Relaxed structures from a DFT study of interstitial Au in As2Se3 (P21/c)

They can include metastable forms and reference structures, such as a clean host or a free molecule. Learned potentials proposed many of the starting structures, and made any amorphous part.

A periodic cell (As24AuSe36, net moment 1 μB), relaxed in r2SCAN+rVV10 with forces of up to 0.13 eV/Å left:
61
Lattice="0 9.9959 0 0.1042 0 12.0943 12.9675 0 0.0064" pbc="T T T"
As 3.789 6.761 0.126
As 12.401 6.753 0.114
As 8.004 6.917 0.112
Se 0.113 8.771 1.208
Se 4.401 8.797 1.218
Se 8.791 8.942 1.265
Se 6.293 2.029 1.446
Se 1.989 1.977 1.489
Se 10.759 1.909 1.575
Se 10.815 5.89 1.745
Se 2.275 5.881 1.83
Se 6.549 5.893 1.816
As 10.321 8.008 2.842
As 1.681 7.977 2.867
As 5.984 7.988 2.87
As 0.575 3.015 3.201
As 9.287 2.994 3.211
As 4.926 3.058 3.203
Se 4.347 0.906 4.178
Se 8.654 0.889 4.205
Se 12.954 0.887 4.206
Se 0.287 6.944 4.578
Se 4.59 6.96 4.588
Se 8.909 6.997 4.558
Se 2.146 3.775 4.874
Se 6.518 3.815 4.851
Se 10.794 3.811 4.907
As 2.791 1.698 5.873
As 7.119 1.726 5.893
As 11.461 1.751 5.932
As 10.312 8.248 6.132
As 1.705 8.169 6.158
As 5.989 8.214 6.166
Se 2.346 6.137 7.251
Se 6.668 6.193 7.261
Se 10.881 6.223 7.29
Se 4.186 2.888 7.514
Se 8.492 2.939 7.531
Se 12.872 2.958 7.532
Se 8.798 9.287 7.709
Se 0.194 9.078 7.849
Se 4.461 9.063 7.871
As 3.899 6.952 8.911
As 12.52 6.995 8.891
As 8.146 7.168 8.904
As 7.156 1.78 9.202
As 2.746 1.898 9.217
As 11.465 1.895 9.215
Se 6.29 3.913 10.051
Se 2.2 4.026 10.227
Se 10.964 4.072 10.346
Au 8.557 5.045 10.378
Se 2.475 7.962 10.614
Se 11.169 8.056 10.612
Se 6.722 8.163 10.616
Se 4.272 1.106 10.932
Se 12.975 1.141 10.931
Se 8.72 1.15 10.925
As 0.709 3.199 11.977
As 4.903 3.157 11.982
As 9.435 3.145 12.086

A periodic cell (As24AuSe36, charge -1), relaxed in r2SCAN+rVV10 with forces of up to 0.16 eV/Å left:
61
Lattice="0 9.9959 0 0.1042 0 12.0943 12.9675 0 0.0064" pbc="T T T"
As 8.178 6.892 0.004
As 12.59 6.648 0.176
Se 0.294 8.668 1.23
Se 8.86 8.868 1.164
Se 1.823 2.005 1.503
Se 10.484 2.066 1.541
Se 3.787 8.82 1.518
Se 6.263 2.067 1.56
Se 6.465 6.138 1.596
Se 10.924 5.848 1.78
Se 1.938 5.468 2.056
As 5.845 8.185 2.709
As 10.449 7.988 2.77
As 1.734 7.625 2.935
As 4.788 3.048 3.236
As 0.476 3.074 3.247
As 9.106 3.111 3.263
Se 12.842 0.885 4.241
Se 8.491 0.985 4.228
Se 4.265 0.931 4.284
Se 9.045 7.004 4.501
Se 4.81 7.054 4.564
Se 12.944 6.894 4.718
Se 2.062 3.746 4.938
Se 10.692 3.8 4.948
Se 6.316 3.88 4.935
As 11.316 1.692 5.928
As 2.687 1.698 5.993
As 7.007 1.824 5.964
As 1.502 8.213 6.035
As 10.601 8.132 6.065
As 6.322 8.259 6.083
Se 2.415 6.273 7.131
Se 6.915 6.239 7.207
Se 10.981 6.121 7.325
Se 12.729 2.86 7.58
Se 4.04 2.969 7.611
Se 8.449 3.007 7.568
Se 4.714 9.237 7.63
Se 9.029 9.17 7.775
Se 0.125 9.092 7.852
As 3.997 7.204 8.673
As 8.572 7.096 8.812
As 12.636 6.973 8.913
As 2.746 1.836 9.339
As 11.251 1.907 9.282
As 7.025 2.013 9.285
Se 1.825 3.971 10.187
Se 6.5 4.172 10.234
Se 10.777 4.067 10.272
Se 2.623 8.435 10.254
Se 7.01 8.115 10.438
Se 11.286 7.943 10.662
Se 12.755 1.06 11
Se 8.561 1.221 10.98
Se 4.315 1.274 11.051
Au 3.211 5.388 11.712
As 4.405 7.493 11.703
As 0.417 3.12 12.025
As 9.218 3.289 12
As 5.01 3.393 11.996

A periodic cell (As24AuSe36, charge +1), relaxed in r2SCAN+rVV10:
61
Lattice="0 9.9959 0 0.1042 0 12.0943 12.9675 0 0.0064" pbc="T T T"
Au 2.173 0.009 0.014
As 4.011 6.617 0.227
As 8.247 6.737 0.187
As 12.607 6.852 0.182
Se 4.66 8.728 1.192
Se 8.83 8.835 1.185
Se 0.311 8.928 1.309
Se 6.115 2.002 1.463
Se 10.497 2.143 1.488
Se 1.744 2.341 1.512
Se 2.402 5.93 1.926
Se 6.786 5.874 1.937
Se 11.137 6.074 1.937
As 6.2 7.992 2.932
As 10.399 8.178 2.896
As 1.949 8.043 2.974
As 4.72 3.044 3.19
As 9.027 3.095 3.195
As 0.313 3.279 3.281
Se 4.099 0.919 4.145
Se 12.768 1.076 4.141
Se 8.498 0.941 4.158
Se 4.737 6.996 4.61
Se 0.437 7.124 4.621
Se 9.067 7.095 4.608
Se 6.271 3.785 4.892
Se 1.99 3.884 4.9
Se 10.519 3.891 4.925
As 2.573 1.76 5.839
As 6.963 1.713 5.879
As 11.265 1.816 5.891
As 6.145 8.197 6.239
As 1.869 8.255 6.283
As 10.447 8.302 6.251
Se 2.45 6.13 7.223
Se 6.892 6.122 7.206
Se 11.14 6.231 7.239
Se 4.005 2.891 7.502
Se 8.346 2.92 7.521
Se 12.675 3.017 7.518
Se 4.643 8.94 7.988
Se 0.343 9.097 7.976
Se 8.911 9.073 7.972
As 4.129 6.736 8.84
As 8.383 6.92 8.937
As 12.691 6.972 8.941
As 2.495 1.969 9.147
As 7.008 1.838 9.229
As 11.214 2.019 9.197
Se 6.275 3.942 10.193
Se 2.04 4.082 10.198
Se 10.628 4.134 10.197
Se 2.701 7.671 10.613
Se 6.914 7.872 10.645
Se 11.296 8.017 10.666
Se 4.135 1.09 10.813
Se 8.579 1.19 10.942
Se 12.752 1.285 10.938
As 4.802 3.166 11.948
As 9.163 3.283 11.949
As 0.433 3.395 11.899

A periodic cell (As24AuSe36, net moment 1 μB), relaxed in r2SCAN+rVV10 with forces of up to 0.13 eV/Å left:
61
Lattice="0 9.9959 0 0.1042 0 12.0943 12.9675 0 0.0064" pbc="T T T"
Au 2.173 0.009 0.013
As 3.988 6.587 0.228
As 8.238 6.736 0.167
As 12.617 6.806 0.162
Se 4.646 8.729 1.2
Se 8.85 8.821 1.181
Se 0.344 8.938 1.345
Se 6.121 2.036 1.472
Se 10.504 2.124 1.494
Se 1.761 2.352 1.516
Se 2.395 5.904 1.924
Se 6.777 5.884 1.927
Se 11.123 6.014 1.887
As 6.19 8.004 2.927
As 10.42 8.126 2.878
As 1.967 8.068 2.968
As 4.73 3.045 3.207
As 9.028 3.073 3.201
As 0.337 3.277 3.288
Se 12.776 1.071 4.148
Se 4.123 0.908 4.174
Se 8.516 0.923 4.204
Se 4.734 6.993 4.601
Se 0.443 7.122 4.603
Se 9.07 7.069 4.59
Se 6.287 3.796 4.905
Se 2.004 3.879 4.915
Se 10.522 3.883 4.92
As 6.968 1.725 5.902
As 2.588 1.753 5.858
As 11.273 1.812 5.901
As 6.136 8.202 6.23
As 10.442 8.29 6.231
As 1.854 8.263 6.264
Se 2.439 6.138 7.21
Se 6.887 6.13 7.209
Se 11.124 6.218 7.225
Se 3.997 2.896 7.519
Se 8.342 2.946 7.541
Se 12.677 3.021 7.528
Se 0.32 9.108 7.949
Se 8.893 9.094 7.927
Se 4.632 8.945 7.982
As 4.109 6.738 8.835
As 8.381 6.943 8.928
As 12.679 6.972 8.922
As 2.478 1.944 9.153
As 6.987 1.89 9.25
As 11.223 2.009 9.203
Se 6.291 4.003 10.242
Se 2.05 4.106 10.2
Se 10.635 4.126 10.206
Se 2.684 7.659 10.607
Se 6.905 7.892 10.638
Se 11.289 7.981 10.659
Se 4.103 1.079 10.777
Se 8.559 1.2 10.947
Se 12.767 1.284 10.93
As 0.457 3.425 11.896
As 4.795 3.211 11.967
As 9.172 3.281 11.966

A periodic cell (As48AuSe72, net moment 1 μB), relaxed in r2SCAN+rVV10:
121
Lattice="0.1042 9.9959 12.0943 -0.1042 9.9959 -12.0943 -12.9675 9.9959 -0.0064" pbc="T T T"
Se -2.56 11.927 -10.586
Se -6.465 15.928 -10.268
As -11.388 17.988 -9.244
As -3.998 12.924 -8.872
Se -4.566 10.831 -7.849
Se -0.332 10.674 -7.669
Se -12.77 16.935 -7.526
Se -8.44 17.01 -7.513
Se -6.64 13.795 -7.234
Se -2.471 13.751 -7.164
As -1.757 11.694 -6.072
As -6.044 11.754 -6.126
As -10.192 21.753 -6.104
As -11.4 18.252 -5.963
As -2.705 8.206 -5.925
As -7.038 18.258 -5.93
Se -10.75 16.212 -4.864
Se -6.395 16.204 -4.873
Se -2.059 16.207 -4.877
Se -2.109 6.163 -4.821
Se -8.867 13.01 -4.623
Se -4.614 13.014 -4.586
Se -0.305 12.989 -4.564
Se -8.83 23.014 -4.513
Se -4.22 9.117 -4.222
Se -12.907 19.083 -4.24
Se -8.549 19.109 -4.216
Se -4.213 19.105 -4.199
As -4.848 7.031 -3.195
As -0.482 6.972 -3.224
As -9.154 16.989 -3.221
As -4.808 16.98 -3.215
As -0.501 17.011 -3.199
As -10.275 12.031 -2.883
As -5.997 12.012 -2.829
As -1.676 12.021 -2.809
As -10.293 22.013 -2.828
As -5.999 21.984 -2.844
Se -10.844 14.159 -1.926
Se -2.268 4.11 -1.778
Se -6.55 14.135 -1.844
Se -2.265 14.134 -1.814
Se -10.879 24.129 -1.829
Se -6.282 8.077 -1.499
Se -1.856 8.07 -1.517
Se -10.527 18.006 -1.471
Se -6.205 17.983 -1.477
Se -1.921 18.015 -1.471
Se -0.035 1.25 -1.171
Se -8.678 11.242 -1.236
Se -4.399 11.223 -1.185
Se -0.07 11.228 -1.171
Se -8.741 21.199 -1.158
Se -4.429 21.176 -1.182
As -3.801 3.212 -0.091
As -12.29 13.291 -0.119
As -8.082 13.288 -0.13
As -3.776 13.265 -0.101
As -8.091 23.249 -0.11
As -12.401 23.27 -0.116
As -0.451 6.868 0.046
As -4.908 6.817 0.076
As -4.816 16.735 0.117
As -9.1 16.779 0.104
As -0.519 16.77 0.11
As -9.162 26.777 0.107
Se -8.539 8.826 1.193
Se -4.222 8.851 1.176
Se -12.802 18.844 1.208
Se -8.451 18.818 1.185
Se -4.185 18.777 1.196
Se -12.861 28.801 1.203
Se -10.787 12.009 1.27
Se -6.687 12.033 1.455
Se -2.363 12.017 1.474
Se -11.013 22.026 1.479
Se -6.698 21.999 1.474
Se -2.182 6.019 1.622
Se -10.632 15.897 1.798
Se -6.332 15.877 1.835
Se -2.018 15.877 1.824
Se -10.667 25.893 1.82
Au -0.64 4.51 2.808
As -6.954 8.037 2.849
As -2.649 8.092 2.848
As -11.205 17.994 2.838
As -6.892 17.994 2.847
As -2.601 17.98 2.856
As -8.069 13.033 3.212
As -3.768 13.024 3.205
As -12.422 23.027 3.21
As -8.114 23.009 3.193
As -12.071 12.713 3.272
Se -8.615 10.909 4.226
Se -4.356 10.912 4.207
Se -0.044 10.919 4.225
Se -8.698 20.891 4.183
Se -4.005 7.036 4.567
Se -12.632 16.999 4.557
Se -8.329 17.003 4.569
Se -4.01 16.965 4.581
Se -10.715 13.806 4.922
Se -6.471 13.819 4.86
Se -2.192 13.809 4.872
Se -10.83 23.802 4.863
As -5.863 11.772 5.938
As -10.184 21.753 5.92
As -1.56 11.767 5.95
As -2.6 8.267 6.173
As -6.939 18.248 6.159
As -11.273 18.29 6.169
Se -10.647 16.238 7.229
Se -6.301 16.209 7.238
Se -4.47 13 7.54
Se -0.162 13.007 7.54
Se -12.794 19.132 7.883
Se -8.444 19.119 7.877
As -9.056 17.012 8.884
As -1.541 12.006 9.296
Se -6.477 14.103 10.26
Se -10.45 18.028 10.616

A periodic cell (As48AuSe72, charge +3), relaxed in r2SCAN+rVV10:
121
Lattice="0.1042 9.9959 12.0943 -0.1042 9.9959 -12.0943 -12.9675 9.9959 -0.0064" pbc="T T T"
Se -2.558 12.054 -10.623
Se -6.402 15.906 -10.244
As -11.318 18.014 -9.267
As -3.987 13.042 -8.913
Se -4.57 10.917 -7.927
Se -0.24 10.928 -7.949
Se -8.415 17.055 -7.567
Se -12.69 17.032 -7.494
Se -6.768 13.796 -7.241
Se -2.42 13.828 -7.247
As -10.433 21.712 -6.267
As -6.078 11.744 -6.203
As -1.758 11.756 -6.241
As -7.004 18.293 -6.012
As -2.67 8.251 -5.896
As -11.25 18.251 -5.933
Se -1.982 6.199 -4.857
Se -10.509 16.198 -4.882
Se -2.015 16.185 -4.906
Se -6.58 16.225 -4.804
Se -9.028 12.957 -4.611
Se -4.698 13.017 -4.622
Se -0.38 12.999 -4.612
Se -9.066 22.932 -4.606
Se -8.48 19.196 -4.264
Se -4.18 9.077 -4.174
Se -12.756 19.08 -4.209
Se -4.251 19.052 -4.209
As -8.814 16.997 -3.369
As -4.763 6.953 -3.186
As -0.404 6.976 -3.208
As -4.819 16.949 -3.198
As -0.47 16.955 -3.199
As -10.616 22.022 -3.001
As -6.099 12.004 -2.889
As -1.893 12.034 -2.949
As -6.004 21.867 -2.855
As -10.399 11.973 -2.838
Se -2.348 4.088 -1.855
Se -10.982 14.103 -1.867
Se -6.653 14.119 -1.868
Se -2.386 14.14 -1.885
Se -11.072 24.108 -1.92
Se -6.193 7.941 -1.475
Se -1.795 8.012 -1.472
Se -1.894 17.948 -1.474
Se -10.486 17.872 -1.35
Se -6.157 17.964 -1.446
Se -8.952 21.078 -1.333
Se -8.8 11.205 -1.188
Se -4.52 11.214 -1.215
Se -0.368 11.232 -1.219
Se -0.177 1.206 -1.124
Se -4.478 21.177 -1.138
As -3.899 13.271 -0.163
As -12.632 23.306 -0.229
As -3.849 3.27 -0.126
As -12.483 13.276 -0.134
As -8.164 13.253 -0.138
As -8.277 23.144 -0.115
Au -10.806 19.994 -0.005
As -4.797 6.729 0.122
As -0.369 6.848 0.111
As -0.481 16.736 0.132
As -9.13 26.708 0.122
As -8.979 16.681 0.218
As -4.746 16.718 0.159
Se -8.469 8.79 1.121
Se -4.169 8.814 1.133
Se -8.277 18.759 1.215
Se -4.124 18.775 1.21
Se -12.813 28.78 1.177
Se -12.66 18.909 1.324
Se -11.126 22.115 1.341
Se -2.488 12.025 1.441
Se -11.081 12.049 1.457
Se -6.752 12.041 1.469
Se -6.851 21.978 1.468
Se -1.815 6.054 1.876
Se -6.259 15.849 1.88
Se -10.539 15.881 1.909
Se -1.992 15.871 1.864
Se -10.631 25.881 1.856
As -6.893 8.053 2.788
As -2.642 8.124 2.849
As -6.752 17.955 2.944
As -2.545 17.986 2.884
As -10.995 17.966 2.992
As -8.175 13.033 3.196
As -3.827 13.039 3.194
As -12.511 13.052 3.163
As -8.241 23.014 3.204
As -12.8 22.987 3.359
Se -8.762 10.9 4.153
Se -4.396 10.937 4.205
Se -8.856 20.906 4.198
Se -0.165 10.792 4.26
Se -3.983 7.033 4.558
Se -8.266 16.992 4.607
Se -3.946 16.973 4.618
Se -12.546 17.054 4.596
Se -2.066 13.764 4.801
Se -10.949 13.805 4.855
Se -6.631 13.804 4.903
Se -11.105 23.787 4.871
As -5.952 11.748 5.906
As -10.363 21.735 5.922
As -1.641 11.696 6.008
As -2.591 8.244 6.184
As -6.888 18.234 6.235
As -11.18 18.275 6.258
Se -10.559 16.185 7.227
Se -6.225 16.163 7.242
Se -4.558 12.961 7.531
Se -0.231 12.933 7.563
Se -12.748 19.089 7.932
Se -8.403 19.064 7.944
As -8.996 16.939 8.919
As -1.649 11.94 9.303
Se -6.725 13.941 10.215
Se -10.427 17.941 10.626

A periodic cell (As48AuSe72, charge +1), relaxed in r2SCAN+rVV10:
121
Lattice="0.1042 9.9959 12.0943 -0.1042 9.9959 -12.0943 -12.9675 9.9959 -0.0064" pbc="T T T"
Se -2.578 11.95 -10.583
Se -6.5 15.901 -10.277
As -11.368 18.011 -9.269
As -4.068 12.907 -8.896
Se -4.585 10.806 -7.868
Se -0.138 10.909 -7.864
Se -12.775 17.015 -7.539
Se -8.463 16.987 -7.523
Se -6.672 13.785 -7.219
Se -2.551 13.761 -7.148
As -1.659 11.738 -6.152
As -6.072 11.728 -6.149
As -10.164 21.693 -6.123
As -11.355 18.238 -5.963
As -2.757 8.242 -5.937
As -7.054 18.224 -5.938
Se -2.096 6.21 -4.865
Se -10.731 16.199 -4.875
Se -6.399 16.183 -4.877
Se -2.078 16.198 -4.887
Se -4.638 12.949 -4.579
Se -8.935 12.999 -4.57
Se -0.283 12.998 -4.592
Se -8.831 22.984 -4.533
Se -12.869 19.119 -4.262
Se -4.273 9.114 -4.225
Se -8.555 19.093 -4.216
Se -4.251 19.09 -4.218
As -0.492 7.018 -3.25
As -4.874 7.013 -3.206
As -9.154 16.98 -3.214
As -4.826 16.969 -3.211
As -0.517 16.987 -3.203
As -6.002 21.968 -2.853
As -10.352 12.001 -2.849
As -6.022 11.958 -2.829
As -1.683 11.991 -2.845
As -10.298 21.981 -2.842
Se -6.584 14.091 -1.855
Se -2.259 14.114 -1.859
Se -10.887 24.103 -1.856
Se -2.254 4.105 -1.784
Se -10.924 14.126 -1.847
Se -6.326 8.057 -1.523
Se -1.875 8.097 -1.542
Se -10.545 18.014 -1.485
Se -6.232 17.982 -1.487
Se -1.927 17.998 -1.48
Se -0.107 1.212 -1.153
Se -8.796 11.223 -1.161
Se -4.409 11.205 -1.191
Se -0.088 11.219 -1.196
Se -8.756 21.188 -1.163
Se -4.44 21.177 -1.181
As -3.813 3.223 -0.115
As -12.412 13.26 -0.12
As -8.081 13.266 -0.122
As -3.765 13.255 -0.135
As -8.102 23.241 -0.124
As -12.414 23.262 -0.14
As -0.462 6.918 0.028
As -4.959 6.812 0.065
As -4.851 16.741 0.119
As -9.142 16.78 0.108
As -0.532 16.763 0.118
As -9.184 26.753 0.11
Se -8.533 8.808 1.17
Se -4.28 8.851 1.155
Se -8.5 18.818 1.179
Se -4.207 18.79 1.17
Se -12.818 18.884 1.199
Se -12.842 28.801 1.17
Se -10.938 11.978 1.406
Se -6.671 12.007 1.446
Se -2.369 12.021 1.462
Se -11.033 22.031 1.471
Se -6.73 21.988 1.481
Se -2.222 6.061 1.574
Se -10.69 15.914 1.791
Se -6.376 15.887 1.83
Se -2.036 15.903 1.841
Se -10.692 25.889 1.826
As -6.972 8.015 2.842
As -2.704 8.118 2.828
As -11.241 18.014 2.837
As -6.938 18.005 2.842
As -2.634 18.016 2.839
Au -0.867 4.61 2.984
As -8.05 13.005 3.194
As -3.774 13.031 3.193
As -12.446 23.035 3.199
As -8.144 23.009 3.2
As -12.134 12.924 3.271
Se -8.6 10.872 4.2
Se -4.342 10.908 4.194
Se -0.049 10.917 4.211
Se -8.731 20.893 4.202
Se -4.032 7.026 4.548
Se -12.671 17.005 4.547
Se -8.363 16.996 4.558
Se -4.035 16.995 4.564
Se -10.681 13.769 4.945
Se -6.495 13.803 4.865
Se -2.216 13.821 4.871
Se -10.87 23.816 4.866
As -5.851 11.755 5.923
As -1.566 11.775 5.928
As -10.235 21.766 5.922
As -2.627 8.253 6.163
As -6.98 18.238 6.155
As -11.287 18.259 6.175
Se -10.658 16.206 7.223
Se -6.314 16.2 7.215
Se -4.476 12.993 7.532
Se -0.181 13.014 7.536
Se -12.808 19.109 7.881
Se -8.498 19.092 7.87
As -9.07 16.978 8.885
As -1.572 11.999 9.27
Se -6.48 14.089 10.251
Se -10.471 17.997 10.609

A periodic cell (As48AuSe72, charge -1), relaxed in r2SCAN+rVV10:
121
Lattice="0.1042 9.9959 12.0943 -0.1042 9.9959 -12.0943 -12.9675 9.9959 -0.0064" pbc="T T T"
Se -2.461 11.888 -10.627
Se -6.565 15.934 -10.267
As -11.494 17.911 -9.2
As -3.751 12.905 -8.824
Se -4.467 10.815 -7.863
Se -12.854 16.776 -7.516
Se -8.537 16.961 -7.488
Se -12.855 20.389 -7.36
Se -2.125 13.51 -7.165
Se -6.587 13.776 -7.225
As -5.957 11.726 -6.162
As -10.389 21.703 -6.143
As -1.521 11.425 -6.016
As -11.539 18.175 -5.962
As -2.722 8.123 -5.896
As -7.145 18.235 -5.918
Se -6.469 16.192 -4.861
Se -2.117 16.169 -4.917
Se -2.171 6.073 -4.779
Se -10.846 16.104 -4.788
Se -8.846 12.947 -4.623
Se -4.548 12.97 -4.592
Se -8.946 23.038 -4.552
Se -0.243 12.92 -4.5
Se -0.048 8.962 -4.205
Se -4.269 9.064 -4.237
Se -8.688 19.078 -4.245
Se -4.282 19.074 -4.202
As -0.558 6.86 -3.155
As -4.932 7.002 -3.182
As -9.262 16.959 -3.212
As -4.878 16.957 -3.208
As -0.567 16.951 -3.221
As -10.261 11.965 -2.891
As -5.989 12.006 -2.868
As -1.67 11.977 -2.787
As -10.322 22.004 -2.849
As -6.038 21.989 -2.828
Se -10.832 14.095 -1.934
Se -2.282 4.055 -1.781
Se -6.561 14.112 -1.846
Se -2.258 14.098 -1.797
Se -10.922 24.096 -1.799
Se -6.387 8.08 -1.524
Se -1.965 8.075 -1.536
Se -10.609 18.014 -1.461
Se -6.241 17.99 -1.471
Se -1.961 17.975 -1.488
Se -0.034 1.214 -1.169
Se -8.683 11.193 -1.224
Se -4.441 11.202 -1.188
Se -8.75 21.198 -1.175
Se -4.479 21.151 -1.166
Se -0.111 11.179 -1.115
As -3.778 3.167 -0.07
As -3.803 13.235 -0.106
As -12.31 13.281 -0.144
As -8.121 13.252 -0.143
As -12.425 23.223 -0.083
As -8.106 23.233 -0.101
As -5.013 6.864 0.088
As -0.618 6.881 0.071
As -4.859 16.741 0.127
As -0.564 16.75 0.113
As -9.138 16.834 0.092
As -9.243 26.761 0.121
Se -8.67 8.815 1.221
Se -4.412 8.915 1.194
Se -12.913 18.848 1.223
Se -4.192 18.769 1.211
Se -8.461 18.863 1.179
Se -12.915 28.774 1.222
Se -10.862 12.084 1.368
Se -6.747 12.025 1.484
Se -2.422 11.986 1.499
Se -11.017 21.993 1.51
Se -6.684 22.02 1.485
Se -2.383 6.097 1.65
Se -2.076 15.844 1.815
Se -10.678 15.932 1.768
Se -6.394 15.887 1.828
Se -10.751 25.845 1.816
Au -0.446 4.904 2.583
As -11.275 18.027 2.815
As -7.084 8.024 2.874
As -2.823 8.17 2.852
As -2.628 17.941 2.88
As -6.94 18.003 2.85
As -12.359 12.817 3.182
As -8.169 13.014 3.222
As -3.819 13.004 3.225
As -12.424 22.998 3.233
As -8.075 23.015 3.217
Se -8.719 10.888 4.23
Se -4.433 10.901 4.236
Se -0.059 10.886 4.238
Se -8.669 20.885 4.183
Se -12.671 17.032 4.55
Se -4.108 7.027 4.578
Se -4.048 16.922 4.591
Se -8.392 17.002 4.555
Se -10.907 13.748 4.837
Se -6.572 13.807 4.874
Se -2.239 13.779 4.887
Se -10.857 23.771 4.902
As -1.587 11.732 5.945
As -10.166 21.712 5.916
As -5.953 11.769 5.953
As -2.68 8.237 6.164
As -6.993 18.216 6.164
As -11.3 18.276 6.183
Se -10.671 16.198 7.196
Se -6.363 16.171 7.236
Se -0.177 12.949 7.536
Se -4.519 12.981 7.537
Se -12.847 19.079 7.887
Se -8.504 19.071 7.884
As -9.12 16.955 8.889
As -1.544 11.947 9.295
Se -6.472 14.105 10.296
Se -10.526 17.992 10.606

A periodic cell (As48AuSe72, charge +2, net moment 1 μB), relaxed in r2SCAN+rVV10:
121
Lattice="0.1042 9.9959 12.0943 -0.1042 9.9959 -12.0943 -12.9675 9.9959 -0.0064" pbc="T T T"
Se -2.552 12.036 -10.623
Se -6.41 15.897 -10.241
As -11.319 18.037 -9.257
As -3.985 13.03 -8.913
Se -4.554 10.902 -7.922
Se -0.231 10.919 -7.93
Se -12.713 17.038 -7.507
Se -8.408 17.033 -7.544
Se -6.745 13.784 -7.24
Se -2.422 13.816 -7.243
As -6.068 11.733 -6.199
As -1.747 11.758 -6.221
As -10.416 21.721 -6.242
As -7.003 18.266 -5.963
As -2.682 8.259 -5.901
As -11.283 18.244 -5.926
Se -2.007 6.208 -4.862
Se -10.587 16.183 -4.886
Se -6.429 16.2 -4.873
Se -2.018 16.192 -4.899
Se -9.006 12.95 -4.599
Se -4.694 12.988 -4.601
Se -0.378 13.002 -4.596
Se -9.046 22.948 -4.595
Se -4.196 9.091 -4.179
Se -12.782 19.087 -4.194
Se -8.502 19.125 -4.216
Se -4.227 19.068 -4.201
As -8.929 16.943 -3.313
As -4.765 6.963 -3.188
As -0.43 6.976 -3.207
As -4.792 16.943 -3.213
As -0.468 16.964 -3.2
As -10.563 22.017 -2.963
As -6.088 11.968 -2.866
As -1.871 12.031 -2.921
As -6.029 21.897 -2.861
As -10.399 11.951 -2.85
Se -2.343 4.095 -1.86
Se -10.965 14.082 -1.871
Se -6.652 14.088 -1.862
Se -2.394 14.144 -1.88
Se -11.043 24.115 -1.896
Se -6.198 7.956 -1.477
Se -1.817 8.016 -1.471
Se -6.18 17.943 -1.471
Se -1.887 17.974 -1.481
Se -10.463 17.788 -1.427
Se -8.917 21.115 -1.305
Se -0.183 1.204 -1.152
Se -8.816 11.18 -1.186
Se -4.501 11.202 -1.192
Se -0.327 11.251 -1.198
Se -4.49 21.18 -1.157
As -12.628 23.339 -0.213
As -3.837 3.255 -0.133
As -8.162 13.227 -0.138
As -12.477 13.259 -0.144
As -3.883 13.263 -0.145
As -8.234 23.17 -0.118
Au -10.808 19.992 -0.006
As -4.81 6.74 0.126
As -0.412 6.816 0.111
As -4.763 16.725 0.137
As -0.485 16.762 0.13
As -9.137 26.723 0.129
As -8.987 16.645 0.2
Se -8.465 8.791 1.145
Se -4.157 8.807 1.15
Se -8.32 18.737 1.191
Se -4.146 18.786 1.186
Se -12.797 28.804 1.172
Se -12.699 18.867 1.292
Se -11.152 22.196 1.414
Se -11.088 12.037 1.462
Se -6.76 12.015 1.474
Se -2.467 12.045 1.464
Se -6.831 21.971 1.465
Se -1.867 6 1.866
Se -6.252 15.845 1.873
Se -10.571 15.868 1.883
Se -1.994 15.901 1.856
Se -10.65 25.902 1.856
As -6.894 8.036 2.816
As -2.618 8.089 2.854
As -6.776 17.958 2.914
As -2.558 18.022 2.859
As -11.051 17.965 2.95
As -12.514 13.044 3.171
As -8.18 13.023 3.194
As -3.855 13.046 3.205
As -8.217 23.012 3.199
As -12.686 23.042 3.299
Se -8.762 10.895 4.17
Se -4.42 10.921 4.194
Se -0.145 10.863 4.208
Se -8.832 20.897 4.182
Se -3.983 7.028 4.56
Se -12.569 17.036 4.582
Se -8.268 16.985 4.59
Se -3.952 17.002 4.595
Se -10.948 13.801 4.858
Se -6.63 13.795 4.894
Se -2.219 13.788 4.867
Se -11.028 23.8 4.873
As -5.951 11.74 5.907
As -10.331 21.74 5.912
As -1.643 11.721 5.957
As -2.592 8.251 6.181
As -6.9 18.23 6.215
As -11.199 18.263 6.229
Se -10.562 16.188 7.223
Se -6.224 16.172 7.236
Se -4.56 12.963 7.527
Se -0.238 12.954 7.538
Se -12.749 19.093 7.911
Se -8.416 19.069 7.925
As -8.996 16.944 8.91
As -1.65 11.955 9.271
Se -6.675 13.989 10.221
Se -10.422 17.951 10.619
